[PBEsol] NbNi4 (I4/m): lattice constant a = 5.729 Å, lattice constant c = 3.539 Å, density = 9.367 g/cm³, mean distance to the nearest neighbour = 2.492 Å
[LDA] Ti5C2N3 (I4/mmm): density of states within about 0.2 eV of the Fermi level = 0.348 states/eV per atom
[PBEsol] CoCuAl (Fmmm): volume = 12.4 Å³ per atom
[GFN1-xTB (tight binding)] Ge2Si (C2/m) (remark: doubtful: the gap is so narrow that the bands may be crossed or inverted): calculated smallest direct gap = 0.089 eV
[PBEsol+U] BaSrMnWO6 (F-43m), under an applied pressure of 8 GPa: largest spin moment on one atom = 4.210 μB
[HSE06@PBE] GeSi2N4 (P21/m), +0.8% biaxial strain in the (001) plane: calculated smallest direct gap = 5.088 eV
[PBEsol] Ru5Pt3 (P-6m2), +2.4% biaxial strain parallel to (0001): volume = 14.4 Å³ per atom
[r2SCAN] YAl2InN4 (P2/m): volume = 10.9 Å³ per atom
[PBE] ordered Hf0.5Zr0.25Ti0.25N (Cm), +0.8% biaxial strain parallel to (001): longest distance from Zr to its first shell of neighbours = 2.323 Å, strain normal to the (001) plane = -0.526 %
[PET-OMat-S (machine-learned potential)] ZnSnN2 (P3m1): formation energy = 0.08 eV per atom
[MS2] cubic hafnium(IV) oxide, under an applied pressure of 3 GPa: calculated smallest direct gap = 4.031 eV; vs measured: HfO2 (monoclinic, P21/c) at ambient pressure: smallest direct gap 5.61 eV (powder, 300 K, diffuse reflectance)
[PBEsol] ordered MgGe0.5Si0.5O3 (R3) (remark: without LO-TO splitting): highest zone-center phonon = 728 cm⁻¹